According to MACE-MPA-0 (machine-learned potential), LiFe6Ge3Si (R3m) (-2.4% uniaxial strain along [0001]) has a V/N of 12.5 A^3/atom.

At the PBE+D3(BJ) level, trigonal ZnMgO2 (#156) shows a V/N of 12.0 A^3/atom.

At the PBE level, cubic CdMg (#227) shows a V/N of 21.3 A^3/atom. Experiment gives CdMg (Pmma) a volume of 21.31 Å³/atom (diffraction).

According to PBE+U, RbCdVF6 (Imma) has a V/N of 17.9 A^3/atom.

At the SevenNet-l3i5 (machine-learned potential) level, orthorhombic SnZrPb2O6 (#38) shows a V/N of 14.8 A^3/atom.

At the PBE level, triclinic NbLiOH3 (#2) shows a V/N of 10.4 A^3/atom.

At the PBE+D3(BJ) level, rhombohedral Mg2PCl (#160) shows a V/N of 24.4 A^3/atom.

According to r2SCAN, rhombohedral Al5P2As3 (#160) has a V/N of 21.9 A^3/atom.

At the PBE level, orthorhombic TiSi2O6 (#21) shows a V/N of 16.0 A^3/atom.

At the rev-vdW-DF2 level, orthorhombic Sn2SSe (#31) (-3% (010) biaxial strain) shows a V/N of 24.9 A^3/atom.

At the PBEsol level, cubic SnSi3C4 (#215) (-1% (111) biaxial strain) shows a V/N of 11.4 A^3/atom.

According to r2SCAN, cubic Pd2PtFe (#225) has a V/N of 14.8 A^3/atom.